{"compound": "Ga1 Mn3 N1", "space_group": "Pm-3m", "method": "PBEsol", "remark": "doubtful: the cells may be in different spin or electronic states, so their differences needn't come from the stated change", "V/N [Å³/atom]": 10.3, "measured": "volume = 11.85 Å³/atom (diffraction)"}
{"compound": "Ag2 Cd1 Ir4 Mg5", "space_group": "I4/mmm", "method": "SevenNet-0 (machine-learned potential)", "V/N [Å³/atom]": 16.6}
{"compound": "Cu1 K1 Mg1 Se2", "space_group": "P2/c", "system": "pressurized to 2 GPa", "method": "PET-OMat-S (machine-learned potential)", "V/N [Å³/atom]": 24.5}
{"compound": "InGa2P3", "space_group": "Cc", "method": "r2SCAN", "V/N [Å³/atom]": 21.9}
{"compound": "dehydroxylated pyrophyllite (Al2Si4O11)", "space_group": "P-1", "system": "+0.75% [010] uniaxial strain", "method": "SevenNet-l3i5+D3(BJ) (machine-learned potential)", "V/N [Å³/atom]": 13.2, "measured": "unstrained Al2Si4O11 (P-1): volume = 13.02 Å³/atom (diffraction)"}
{"compound": "In2 S1 Sn1", "space_group": "I-42d", "method": "r2SCAN", "V/N [Å³/atom]": 31.1}
{"compound": "Mg3ZnO4", "space_group": "R-3m", "method": "r2SCAN", "V/N [Å³/atom]": 9.4}
{"compound": "Al4 Cu1 W1", "space_group": "I4/mmm", "method": "WC", "V/N [Å³/atom]": 17.7}
{"compound": "BC8 Si", "system": "+3% [001] uniaxial strain", "method": "PBEsol", "V/N [Å³/atom]": 18.3, "measured": "unstrained Si (Ia-3): volume = 18.26 Å³/atom (diffraction)"}
{"compound": "Fe2 Pb1 Ti1", "space_group": "Fm-3m", "method": "BEEF-vdW", "V/N [Å³/atom]": 14.6}
{"compound": "C2 Ge2 Mn3 Ta1", "space_group": "P3m1", "method": "r2SCAN", "V/N [Å³/atom]": 12.0}
{"compound": "Al2 As2 In1 N1", "space_group": "P3m1", "system": "biaxial ε∥ = -1.5%, (0001) plane", "method": "PBEsol", "V/N [Å³/atom]": 19.7}
{"compound": "Bi1 Sb1 Tl2", "space_group": "I-42d", "method": "r²SCAN+rVV10", "V/N [Å³/atom]": 38.4}
{"compound": "Ge2 S2 Se1 Sn2 Te1", "space_group": "Pm", "method": "rev-vdW-DF2", "V/N [Å³/atom]": 25.2}
{"compound": "Al5 As3 N2", "space_group": "R3m", "system": "pressurized to 3 GPa", "method": "HSE03", "V/N [Å³/atom]": 16.9}
{"compound": "ScTiB4", "space_group": "Immm", "method": "HSE06", "V/N [Å³/atom]": 9.1}
{"compound": "Ba2 Ga1 Nb1 O6", "space_group": "Fm-3m", "system": "biaxial ε∥ = +3%, (111) plane", "method": "PBEsol", "V/N [Å³/atom]": 13.5}
{"compound": "Ca1 N1 Nb1 O2", "space_group": "P4mm", "method": "r2SCAN", "V/N [Å³/atom]": 13.7}
{"compound": "C1 Pb3", "space_group": "P3m1", "method": "HISS", "V/N [Å³/atom]": 26.1}
{"compound": "C4 Ge7 Sn1", "space_group": "C2", "method": "PET-MAD-S 1.6 (machine-learned potential)", "V/N [Å³/atom]": 15.7}
{"compound": "Ga1 In1 N2", "space_group": "R3m", "method": "PBEsol", "V/N [Å³/atom]": 13.4}
{"compound": "F6 La1 W1", "space_group": "Fm-3m", "method": "r2SCAN", "V/N [Å³/atom]": 20.9}
{"compound": "Al1 Ga1 In2 P4", "space_group": "P3m1", "system": "pressurized to 6 GPa", "method": "PET-MAD-S 1.6 (machine-learned potential)", "V/N [Å³/atom]": 21.4}
{"compound": "K1 S2 Y1", "space_group": "R-3m", "system": "biaxial ε∥ = +1%, (11-20) plane", "method": "PBEsol", "V/N [Å³/atom]": 25.4, "measured": "unstrained K1 S2 Y1 (R-3m): volume = 25.54 Å³/atom (293 K, diffraction)"}